First-principles data

r²SCAN run on TaPd intermetallic (P4/mmm, no. 123) finished: lattice constant a = 2.798 Å, lattice constant c = 4.098 Å, density = 14.87 g/cm³, mean distance to the nearest neighbour = 2.798 Å, shortest distance between two atoms = 2.798 Å
LDA run on HfZrS₃Se (C2/m, no. 12), sheet, 5 layers finished: mean electron mass = 0.36 electron masses
LDA run on CaZrO₃ (calcium zirconium oxide) (Cmcm, no. 63), (010) face, 5.2 Å film finished: ionization potential = 3.6 eV
PET-OMat-S (machine-learned potential) run on Ca2Ir2Ni (Immm) finished: energy of formation = -0.3 eV per atom
r²SCAN-L run on 1T-titanium(IV) sulfide (P-3m1, no. 164), substitutional Y impurity at the Ti site, 1 in 9 (remark: doubtful: it includes the strain energy of another functional's geometry) finished: substitution energy = 0.0 eV
r²SCAN+rVV10 run on Ag₄SiCO₆ (Pm, no. 6) (remark: doubtful: it includes the strain energy of another functional's geometry) finished: energy of formation = -1.2 eV per atom
SevenNet-0+D3(BJ) (machine-learned potential) run on SrGa₄O₇ (strontium gallium oxide) (Pmn2₁, no. 31), neutral O vacancy (site 4 of 4), 48-atom cell, from the pure elements finished: defect formation energy = 4.7 eV
PBEsol run on UPt₃ intermetallic (P6₃/mmc, no. 194) finished: lattice constant a = 5.671 Å, lattice constant c = 4.960 Å, density = 19.79 g/cm³, mean distance to the nearest neighbour = 2.818 Å, shortest distance between two atoms = 2.812 Å [measured: a = 5.752, c = 4.897 Å (300 K), density 19.4 g/cm³ (hexagonal)]
PBEsol run on CrCuAl intermetallic (P4/nmm, no. 129), (100) face, 8.8 Å film finished: surface energy = 2.5 J/m²
optB88-vdW run on NbMo₂Se₆ (niobium molybdenum selenide) (Cm, no. 8) (remark: doubtful: it includes the strain energy of another functional's geometry) finished: energy of formation = -0.7 eV per atom
r²SCAN run on ZrMnZn₄ intermetallic (F-43m, no. 216) finished: bulk modulus = 98 GPa
PBEsol run on Sr3MgIn2 (P4/mmm), (110) surface, 5.7 Å film (remark: doubtful: this method may have relaxed the cell to another structure than the given one) finished: density of states within about 0.2 eV of the Fermi level = 0.974 states/eV per atom
rSCAN run on LaYO₃ (lanthanum yttriate) (P3m1, no. 156), neutral La vacancy, 30-atom cell finished: net spin moment of the cell = 3 μB, largest spin moment on one atom = 0.262 μB
r²SCAN run on CoPt3 (Pm-3m), (111) surface, 8.8 Å film (remark: doubtful) finished: surface energy = 1.8 J/m²
PBEsol run on PbCdSn₂TeSe₃ (Pmmm, no. 47) finished: density = 7.096 g/cm³, mean distance to the nearest neighbour = 2.943 Å, lattice constant a = 4.252 Å, lattice constant b = 5.984 Å, lattice constant c = 8.475 Å, mean distance from Se to its 6 nearest neighbours = 2.988 Å
PBEsol run on BeZn₂Te₃ (beryllium zinc telluride), (100) film, about 8 Å thick ({110} on the underlying cubic axes), with S for the outermost Te finished: electron affinity = 4.1 eV
PBEsol run on anatase TiO2 (I41/amd), P substituting for Ti, 1 in 10 (remark: doubtful) finished: net spin moment of the cell = 0.084 μB, largest spin moment on one atom = 0.013 μB
DD-RSH-CAM run on monoclinic yttrium orthoniobate, substitutional Ag impurity at the Y site, 1 in 8 finished: calculated widest gap near the Fermi level = 3.663 eV, calculated gap between filled and empty levels = 2.541 eV [measured: undoped YNbO4 (monoclinic fergusonite, C2/c): band gap 4.55 eV (powder, UV-vis diffuse reflectance)]
MS-PBEl run on TaPdZn₂ intermetallic (P4/mmm, no. 123), (110) face, 8.1 Å film (remark: doubtful: it includes the strain energy of another functional's geometry) finished: surface energy = 1.8 J/m²
r²SCAN-L run on Hf₂CSe MAX phase finished: density of states within about 0.2 eV of the Fermi level = 0.177 states/eV per atom
PBEsol run on TiTa₂Mo₃ intermetallic (P4/mmm, no. 123), neutral Ti vacancy, 24-atom cell, from the pure elements finished: defect formation energy = 4.2 eV
HSE06 run on Pb₄Sn₂Te₃Se₃ (C2/m, no. 12) finished: mean distance from Se to its 6 nearest neighbours = 3.105 Å, mean distance from Te to its 6 nearest neighbours = 3.195 Å
PBEsol run on TiNi₆Ge (titanium nickel germanide) (P4/mmm, no. 123) finished: lattice constant a = 3.548 Å, lattice constant c = 7.055 Å
PBEsol+DMFT run on FePt₂Ga intermetallic (I4/mmm, no. 139), (100) face, 3.9 Å film finished: largest lasting moment of a d shell in the paramagnet = 2.905 μB, largest instantaneous moment of a d shell = 3.009 μB
PBEsol run on Cu₁₂AlSn₃ intermetallic (P-6m2, no. 187) finished: volume = 13 Å³ per atom
PET-OMAD-S (machine-learned potential) run on Pt₉CuZn₂ intermetallic (P4/mmm, no. 123) finished: shear modulus (Hill average) = 72.12 GPa, Young's modulus (Hill average) = 195.4 GPa, elastic constant C11 = 287.7 GPa, elastic constant C12 = 191.5 GPa, elastic constant C13 = 192.0 GPa, elastic constant C33 = 287.8 GPa
LDA run on RbBeCl₃ (rubidium beryllium chloride) (Cmc2₁, no. 36) finished: mean electron mass = 0.44 electron masses
r²SCAN run on RuPt₄NiGe₄ (ruthenium platinum nickel germanide) (Amm2, no. 38), neutral Ge vacancy (next to 2 Ni, 4 Pt and 2 Ru), 30-atom cell finished: mean outward shift of the defect site's first shell of neighbours = -0.015 Å, largest shift of a host atom = 0.145 Å
PBEsol run on La₂Pt₃SnSi₄ (lanthanum platinum tin silicide) (C222, no. 21), substitutional Ga impurity at the Si site (site 2 of 3), 1 in 12 finished: substitution energy = 0.4 eV
r²SCAN run on SiGe (Pmm2, no. 25), neutral Si vacancy (site 1 of 5), 64-atom cell (remark: doubtful: a label or description may not fit the structure that was computed) finished: mean outward shift of the defect site's first shell of neighbours = -0.546 Å
optB86b-vdW run on sodalite-type C4A3, substitutional As impurity at the O site (3-fold site), 1 in 26 finished: net spin moment of the cell = 1 μB, largest spin moment on one atom = 0.353 μB
MACE-MPA-0 (machine-learned potential) run on (10-11) μ-Ta₆Co₇ surface, 4.1 Å film finished: surface energy = 2.9 J/m²